DFT results

Formula  Space group  Case  Method  Volume per atom [Å³/atom]  lab value
trigonal ordered Hf$_{0.75}$Ti$_{0.25}$P  P3m1, no. 156  -  GGA-PBEsol  17.0  -
orthorhombic LiO$_2$I  Cmcm, no. 63  -  MACE-MPA-0+D3(BJ) (machine-learned potential)  16.5  -
Ca4Pd3Zn  Pmm2  -  r2SCAN meta-GGA  24.2  -
cubic Co$_2$NiAl intermetallic  Fm$\bar{3}$m, no. 225  uniaxial [111] strain of +1.6%  PET-OMat-S (machine-learned potential)  11.4  -
monoclinic C$_3$H$_4$I$_2$O$_2$  P2$_1$/c, no. 14  at a pressure of 1.5 GPa  rVV10  14.6  C3H4I2O2 (P21/c) at ambient pressure: volume 16.35 Å³/atom (130 K, diffraction)
orthorhombic YbNiIn$_2$ intermetallic  Cmcm, no. 63  -  MACE-MPA-0 (machine-learned potential)  21.6  volume 21.08 Å³/atom (diffraction)
orthorhombic SbNO  I2$_1$2$_1$2$_1$, no. 24  -  SevenNet-l3i5 (machine-learned potential)  20.5  -
orthorhombic BaScCuTe$_2$Se  Cmc2$_1$, no. 36  -  r2SCAN meta-GGA  28.2  -